Calculated properties

Compound & Space group & Case & experiment & Method & Average volume per atom [Å³/atom] \\
\hline
PdCu$_{5}$ & C2/m & biaxial ε$_{∥}$ = +0.8%, (010) plane & - & MEAM (force field) & 12 \\
InAl$_{2}$N$_{3}$ & P3m1 & - & - & PBE & 12 \\
alpha-magnesium sulfate & - & [010] axis strained uniaxially by -2.25% & unstrained MgSO4 (Cmcm): volume = 10.96 Å³/atom (4 K, diffraction) & PBEsol & 11 \\
CaCdSn & P$\bar{6}$2m & - & - & LDA & 24 \\
sulphotsumoite (Bi$_{3}$Te$_{2}$S) & - & - & - & PBE+D3+SOC & 32 \\
Cd$_{4}$MnS$_{5}$ & R3m & biaxial ε$_{∥}$ = -1%, (0001) plane & - & WC & 24 \\
Mg7Ta & Fm-3m & - & - & PBE & 21 \\
TiBr$_{2}$ (titanium dibromide) & P$\bar{3}$m1 & - & - & LDA & 21 \\
Ga$_{5}$AlP$_{6}$ & Cm & - & - & PBEsol & 20 \\
CoNiCu$_{2}$ & Pmm2 & [100] axis strained uniaxially by -1% & - & PBE & 11 \\
NaLiSe$_{2}$ & P$\bar{3}$m1 & - & - & r²SCAN & 23 \\
Ba$_{2}$CoNiTe$_{4}$ & P4mm & - & - & SevenNet-l3i5 (machine-learned potential) & 29 \\
GaB$_{3}$As$_{2}$Sb$_{2}$ & P3m1 & - & - & PET-OMAD-S (machine-learned potential) & 18 \\
HfZrSn$_{2}$S$_{8}$ & C2/m & [010] axis strained uniaxially by +0.5% & - & MACE-MPA-0+D3(BJ) (machine-learned potential) & 23 \\
Ac2ZnPb & Fm-3m & - & - & PET-OMat-S (machine-learned potential) & 33 \\
LiBiTiSnO6 & R3 & +0.75% uniaxial strain along [11-20] & - & PET-OMat-S (machine-learned potential) & 12 \\
Zr$_{4}$Co$_{7}$Ge$_{6}$ & Im$\bar{3}$m & [001] axis strained uniaxially by +1% & - & revPBE & 15 \\
NbSiO4 & Cmmm & at 3 GPa & - & PBEsol & 10 \\
wurtzite zinc sulfide & P6$_{3}$mc & - & volume = 19.81 Å³/atom (diffraction) & PBE+D3 & 20 \\
NbMo3N4 & C2/m & - & - & r²SCAN & 10 \\
In$_{3}$GaH$_{12}$ & R$\bar{3}$m & - & - & LDA & 15 \\
BaSb$_{2}$O$_{6}$ (barium antimonate) & P$\bar{3}$1m & biaxial ε$_{∥}$ = -3.6%, (11$\bar{2}$0) plane & unstrained BaSb2O6 (P-31m): volume = 15.59 Å³/atom (294 K, diffraction) & PET-MAD-S 1.6 (machine-learned potential) & 15 \\
Zn$_{3}$PBi & Pmm2 & biaxial ε$_{∥}$ = +0.8%, (001) plane & - & PBEsol & 22 \\
VW & Cmmm & - & - & PBE & 15 \\
VHfTaC$_{3}$ & P$\bar{3}$m1 & P$\bar{3}$m1-type order, 33% pairs of dissimilar atoms & - & PBE & 11 \\
TiSi$_{3}$O$_{8}$ & P$\bar{3}$m1 & P3m1-type order, 20% pairs of dissimilar atoms & - & PBEsol & 19 \\
Mg$_{5}$S$_{3}$Se$_{2}$ & R3m & - & - & PBEsol & 24 \\
Cd2Hg2SeTe3 & R3m & - & - & PET-MAD-S 1.6+D3(BJ) (machine-learned potential) & 33 \\
NbVN$_{2}$ & Pmm2 & - & - & PBEsol & 10 \\
W$_{2}$MoSi$_{6}$ & C2/m & - & - & PBE & 14 \\
Ag$_{3}$Sb & Pmm2 & - & volume = 18.93 Å³/atom (diffraction) & MACE-MPA-0 (machine-learned potential) & 20 \\
Si$_{2}$GeO$_{6}$ & C2 & biaxial ε$_{∥}$ = -1.6%, (010) plane & - & PBE & 13 \\